Compound  Space group  Case  experimental value  Method  Result
In8P3As2Sb3  Pm  -1.5% biaxial strain in the (100) plane  -  DFT-PBEsol  length of lattice vector a 7.611 Å; cell length b 8.587 Å; unit cell dimension c 7.455 Å; D_calc 5.498 g/cm³; average nearest-neighbor distance 2.595 Å; shortest In–neighbor distance in the first coordination shell 2.521 Å
MnFe2Co4Ni5  Pmmm  -  -  DFT-PBEsol  length of lattice vector a 3.494 Å; cell length b 3.496 Å; unit cell dimension c 10.38 Å; D_calc 9.117 g/cm³; average nearest-neighbor distance 2.450 Å; shortest Fe–neighbor distance in the first coordination shell 2.444 Å
NiAl7  C2/m  (001) plane strained biaxially by -1.5%  -  DFT-PBEsol  length of lattice vector a 17.65 Å; cell length b 2.778 Å; unit cell dimension c 4.822 Å; D_calc 3.486 g/cm³; average nearest-neighbor distance 2.649 Å; shortest Ni–neighbor distance in the first coordination shell 2.551 Å
Mo2PS2  R-3m  at a pressure of 6 GPa  -  PBE+D3(BJ)  length of lattice vector a 3.079 Å; unit cell dimension c 26.99 Å; D_calc 6.450 g/cm³; average nearest-neighbor distance 2.379 Å; shortest S–neighbor distance in the first coordination shell 2.340 Å; longest S bond length in the first coordination shell 2.340 Å
VTa2NbN4  P3m1  -  -  DFT (r2SCAN)  length of lattice vector a 3.119 Å; unit cell dimension c 11.76 Å; D_calc 9.413 g/cm³; average nearest-neighbor distance 1.936 Å; shortest Nb–neighbor distance in the first coordination shell 1.984 Å; longest Nb bond length in the first coordination shell 2.118 Å
NaCdSb  Pnma  (001) plane strained biaxially by -0.8%  -  DFT-PBEsol  length of lattice vector a 7.864 Å; cell length b 4.697 Å; unit cell dimension c 8.480 Å; D_calc 5.453 g/cm³; average nearest-neighbor distance 2.974 Å; shortest Cd–neighbor distance in the first coordination shell 2.866 Å
GdPtHgCd  F-43m  under uniaxial strain of +1.6% in the [111] direction  -  DFT-PBE  length of lattice vector a 7.051 Å; D_calc 12.61 g/cm³; average nearest-neighbor distance 3.030 Å; shortest Pt–neighbor distance in the first coordination shell 3.018 Å; longest Pt bond length in the first coordination shell 3.157 Å; strain averaged over the two transverse directions -0.617 %
HgSiSb2  R3m  -  -  DFT-PBE  length of lattice vector a 4.508 Å; unit cell dimension c 21.98 Å; D_calc 6.079 g/cm³; average nearest-neighbor distance 2.673 Å; shortest Sb–neighbor distance in the first coordination shell 2.579 Å; longest Sb bond length in the first coordination shell 2.876 Å
face-centered cubic platinum  -  -  a = 3.923 Å (fcc, 298 K, X-ray diffraction), density 21.45 g/cm³ (native platinum)  DFT-PBEsol  length of lattice vector a 3.919 Å; D_calc 21.52 g/cm³; average nearest-neighbor distance 2.771 Å
WTi3O8  C2/m  -  -  DFT (r2SCAN)  length of lattice vector a 9.326 Å; cell length b 5.941 Å; unit cell dimension c 4.656 Å; D_calc 5.864 g/cm³; average nearest-neighbor distance 1.969 Å; lattice angle β of the conventional cell 90.85 deg
manganese monogermanide  P2_13  -  a = 4.797 Å (cubic B20 (FeSi type), single crystal X-ray diffraction)  DFT-PBE  length of lattice vector a 4.759 Å; D_calc 7.863 g/cm³; average nearest-neighbor distance 2.421 Å
Ca2Cu  Pnma  under uniaxial strain of +3.6% in the [100] direction  -  DFT-PBEsol  length of lattice vector a 6.160 Å; cell length b 4.065 Å; unit cell dimension c 14.10 Å; D_calc 2.703 g/cm³; average nearest-neighbor distance 2.786 Å; shortest Ca–neighbor distance in the first coordination shell 2.935 Å
VRuGe  Ima2  -  -  DFT-PBE  length of lattice vector a 7.123 Å; cell length b 11.18 Å; unit cell dimension c 6.513 Å
Mo6AlSi  Pm-3  -  -  DFT-PBE  length of lattice vector a 4.939 Å; D_calc 8.693 g/cm³; average nearest-neighbor distance 2.528 Å
scandium aluminate  R32  (0001) plane strained biaxially by -1%  unstrained ScAlO3 (perovskite, Pnma): density 4.28 g/cm³  DFT-PBE  length of lattice vector a 5.060 Å; unit cell dimension c 13.81 Å; D_calc 3.901 g/cm³; average nearest-neighbor distance 1.963 Å; shortest O–neighbor distance in the first coordination shell 1.913 Å; longest O bond length in the first coordination shell 2.019 Å
TiCu  P-6m2  at a pressure of 10 GPa  TiCu (amorphous) at ambient pressure: density 6.25 g/cm³  DFT-PBEsol  length of lattice vector a 2.578 Å; unit cell dimension c 4.454 Å; D_calc 7.216 g/cm³; average nearest-neighbor distance 2.578 Å; shortest Cu–neighbor distance in the first coordination shell 2.578 Å; longest Cu bond length in the first coordination shell 2.679 Å